r²SCAN with spin–orbit coupling gives n-type carriers in monoclinic BaZr₂F₁₀ (space group No. 15) a Seebeck coefficient S at T = 600 K and doping concentration 1e+18 cm⁻³ of -740 μV K⁻¹, a Seebeck coefficient S at T = 600 K and doping concentration 1e+19 cm⁻³ of -542 μV K⁻¹, a Seebeck coefficient S at T = 600 K and doping concentration 1e+20 cm⁻³ of -343 μV K⁻¹ and a Seebeck coefficient S at T = 600 K and doping concentration 1e+21 cm⁻³ of -148 μV K⁻¹.
r²SCAN predicts that cubic HfRuIrAl (space group No. 216) (at 600 kelvin) has a cutoff frequency for 50% of the phonon heat transport in 100 nm grains of 89 cm^-1 and a cutoff frequency for 90% of the phonon heat transport in 100 nm grains of 163 cm^-1.
r²SCAN+rVV10 gives monoclinic RhTeCl (space group No. 12) a theoretical E_g^dir (with SOC) of 0.94 eV. Experimentally, it has a band gap of 0.7 eV (295 K, transmission EELS excitation onset).
r²SCAN predicts that monoclinic MgZn₂Se₃ (space group No. 9) (remark: signs depend on the cell's orientation) has a piezoelectric polarisation per unit strain, e31 of 0.05 C/m2, a piezoelectric polarisation per unit strain, e32 of 0.06 C/m2, a piezoelectric polarisation per unit strain, e33 of -0.11 C/m2 and a piezoelectric polarisation per unit strain, e35 of 0.00 C/m2.
r²SCAN predicts that orthorhombic Na₂SbF₅ (space group No. 19) has a static dielectric constant of 6.3.
r²SCAN gives BiTa7O19 (space group P-6c2) (remark: signs depend on the cell's orientation) an electro-optical coefficient r22 of -0.44 pm/V.
r²SCAN gives monoclinic K₂Cd(N₃)₄ (space group No. 12) a highest polar LO phonon frequency of 2258 cm^-1.
r²SCAN gives monoclinic Ba₂SiO₂S₂ (space group No. 11) a √⟨u²⟩ per Cartesian component for Ba at 0 K of 0.039 Å, a √⟨u²⟩ per Cartesian component for Si at 0 K of 0.046 Å, a √⟨u²⟩ per Cartesian component for O at 0 K of 0.064 Å and a √⟨u²⟩ per Cartesian component for S at 0 K of 0.055 Å.
r²SCAN predicts that monoclinic TeO₂ (space group No. 5) has a 44 component of the elastic stiffness tensor in Voigt notation of 11.3 GPa, a 55 component of the elastic stiffness tensor in Voigt notation of 33.8 GPa, a 66 component of the elastic stiffness tensor in Voigt notation of 10.6 GPa, a 15 component of the elastic stiffness tensor in Voigt notation of 8.3 GPa, a 25 component of the elastic stiffness tensor in Voigt notation of 2.6 GPa and a 35 component of the elastic stiffness tensor in Voigt notation of 16.9 GPa.
r²SCAN+U gives Ca6Ni5O15 (space group P21) a formation energy from the elements of -2.00 eV atom⁻¹.
r²SCAN gives Ba5(BO3)3(CN) (space group C2221) a maximum squared thickness-shear coupling factor of 1.6 %, a largest thin-film piezoelectric coefficient e_31,f of 0.32 C/m2 and a maximum energy harvesting figure of merit of 1.0 GPa.
r²SCAN gives trigonal La₃Ga₅TaO₁₄ (space group No. 150) (remark: has imaginary modes; without LO-TO splitting) a highest optical phonon frequency at Γ of 729 cm^-1.
r²SCAN gives CaPd(BO3)2 (space group R-3) a formation energy from the elements of -2.18 eV atom⁻¹.
r²SCAN+U gives trigonal CdCo₂F₆ (space group No. 162) a √⟨u²⟩ per Cartesian component for Cd at 0 K of 0.038 Å, a √⟨u²⟩ per Cartesian component for Co at 0 K of 0.043 Å and a √⟨u²⟩ per Cartesian component for F at 0 K of 0.064 Å.
r²SCAN predicts that tetragonal Ba₉Ge₄O (space group No. 87) (at 300 kelvin) has a phonon frequency at which cumulative κ_lat reaches 50% of the total of 21 cm^-1 and a phonon frequency at which cumulative κ_lat reaches 90% of the total of 87 cm^-1.
r²SCAN predicts that hexagonal LiBH4 (space group P63mc) (remark: has imaginary modes) has a most negative vibrational frequency of the lattice of -273 cm^-1, a phonon cut-off frequency ν_max of 2561 cm^-1 and a highest zone-centre LO frequency of 2561 cm^-1.
r²SCAN+rVV10 gives trigonal SbSe (space group No. 164) (remark: may be too low, without LO-TO splitting) a phonon cut-off frequency ν_max of 203 cm^-1.
HSE06 with spin–orbit coupling gives n-type carriers in stannite Cu₂ZnSiTe₄ (space group No. 121) a Seebeck coefficient S at T = 600 K and doping concentration 1e+18 cm⁻³ of -475 μV K⁻¹, a Seebeck coefficient S at T = 600 K and doping concentration 1e+19 cm⁻³ of -282 μV K⁻¹, a Seebeck coefficient S at T = 600 K and doping concentration 1e+20 cm⁻³ of -120 μV K⁻¹ and a Seebeck coefficient S at T = 600 K and doping concentration 1e+21 cm⁻³ of -54 μV K⁻¹.
r²SCAN with spin–orbit coupling gives holes in Hf2Pd2InBi (space group I-42d) (remark: The undoped crystal's own electrons and holes change the coefficient by 10 μV/K or more up to 10¹⁹ per cm³ at 600 K and up to 10²⁰ at 900 K, and the second set's often at heavier doping and lower temperature too. Those values, of which some even have their sign reversed, hang on the gap, and on giving electrons and holes the same relaxation time. HSE06 gives these bands a gap of 0.46 eV) a Seebeck coefficient S at T = 900 K and doping concentration 1e+18 cm⁻³ of -31 μV K⁻¹, a Seebeck coefficient S at T = 900 K and doping concentration 1e+19 cm⁻³ of 31 μV K⁻¹, a Seebeck coefficient S at T = 900 K and doping concentration 1e+20 cm⁻³ of 263 μV K⁻¹ and a Seebeck coefficient S at T = 900 K and doping concentration 1e+21 cm⁻³ of 133 μV K⁻¹.
r²SCAN+U predicts that tetragonal BaCo₂V₂O₈ (space group No. 142) (at 600 kelvin) has a median free path ℓ of the phonons that carry heat of 9.5 nm, a median heat-carrier speed of 2.5 km s⁻¹ and a median phonon scattering time for heat-carrying modes of 3.8 ps.
r²SCAN with spin–orbit coupling predicts that orthorhombic CdAsP (space group No. 24) (remark: The undoped crystal's own electrons and holes change the coefficient by 10 μV/K or more up to 10¹⁸ per cm³ at 900 K, and the second set's often at heavier doping and lower temperature too. Those values hang on the gap, and on giving electrons and holes the same relaxation time. r2SCAN usually makes a gap too narrow. HSE06 gives these bands a gap of 1.16 eV) has a Seebeck coefficient along a at zero doping and T = 600 K of -402 μV K⁻¹, a Seebeck coefficient along a at zero doping and T = 900 K of -286 μV K⁻¹, an undoped b-axis Seebeck coefficient at 600 K of -5 μV K⁻¹, an undoped b-axis Seebeck coefficient at 900 K of -71 μV K⁻¹, an intrinsic Seebeck coefficient along the c axis at 600 K of -173 μV K⁻¹ and an intrinsic Seebeck coefficient along the c axis at 900 K of -143 μV K⁻¹.
r²SCAN gives orthorhombic Y₃O₄Br (space group No. 63) a theoretical energy gap of 4.97 eV.
r²SCAN predicts that hexagonal MgCrN₂ (space group No. 194) (at 600 kelvin) has a κ_ph of 23 W/mK, a κ_L (isotopically pure) of 24 W/mK, a κ_ph with boundary scattering for 100 nm grains of 17 W/mK, a lattice thermal diffusivity (D_lat) of 5.5 mm²/s, a C_V per unit volume of 4.26 MJ/(m³ K) and a heat-capacity-weighted anharmonic phonon linewidth as a percentage of frequency of 0.97.
r²SCAN gives CaMgSi (space group Pnma) (at 300 K) a κ_lat (a axis) of 5.8 W/mK, a b-direction phonon thermal conductivity k_ph of 5.9 W/mK and a lattice thermal conductivity along [001] of 5.3 W/mK.